Calculated properties

Task: estimate the DFT (PBEsol) result for orthorhombic Nb₂W₂Al₁₁Zn [#71] (dopant pair: middle).
Answer: N(E) within ~0.4 eV of EF 0.274 states/eV per atom and defect pairing energy (negative when pairing is favourable) 0.101 eV

Task: estimate the DFT (PBE) result for lithium on the manganese site in a sheet of MnBr₂ (Li doping level: 25%).
Answer: distance between the outermost atomic planes 3.167 angstrom, average distance from the impurity site to the 6 nearest atoms 2.709 angstrom and relative change in area per atom -2.763 %

Task: estimate the vdW-DF-cx result for orthorhombic CaZn₂Cu₃ [#65] (remark: doubtful).
Answer: CaZn₅–CaCu₅ mixing energy (P6/mmm endmembers as reference) -31.59 meV atom⁻¹

Task: estimate the RPBE result for rock-salt SrS.
Answer: calculated band-gap energy 2.64 eV
When it is measured, the band gap is 4.1 eV.

Q: What does DFT (PBEsol) give for carbon on the nitrogen site in InN (C doping level: 5.56%) (remark: doubtful)?
A: The cell spin magnetic moment is 0.357 μ_B and the largest atomic spin magnetic moment is 0.057 μ_B.

Q: What does DFT (PBE) give for a nanosheet of VPtS₂Se₂?
A: The N(E) within ~0.4 eV of EF is 0.487 states/eV per atom, the spin polarization P close to the Fermi level is 70.10 % and the largest atomic spin magnetic moment is 1.188 μ_B.

Task: estimate the PBE+D3(BJ) result for InSb.
Answer: calculated HOMO-LUMO gap 0.000 eV

Q: What does PBE+SOC give for the (110) surface of LiPd2Sb [Fm-3m] (11.3 Å film)?
A: The N(E) within ~0.2 eV of EF is 0.425 states/eV per atom.

Q: What does DFT (PBEsol) give for the neutral lithium interstitial in cubic Hf₃N₄ [#220] (28-atom supercell, N-rich conditions)?
A: The ΔEf is 3.97 eV.

Task: estimate the DFT (PBE) result for HfTiN2 [Pmmn].
Answer: volume 10.7 Å³ per atom

Q: What does r²SCAN+D3(BJ) give for a nanosheet of monoclinic AsP [#5] (layer count 2)?
A: The ionization potential is 4.56 eV.

Task: estimate the optB86b-vdW result for sulfur on the tellurium site (6-fold site) in a sheet of Bi₂Te₃ (sublattice concentration 1/21).
Answer: electron affinity (EA) 4.71 eV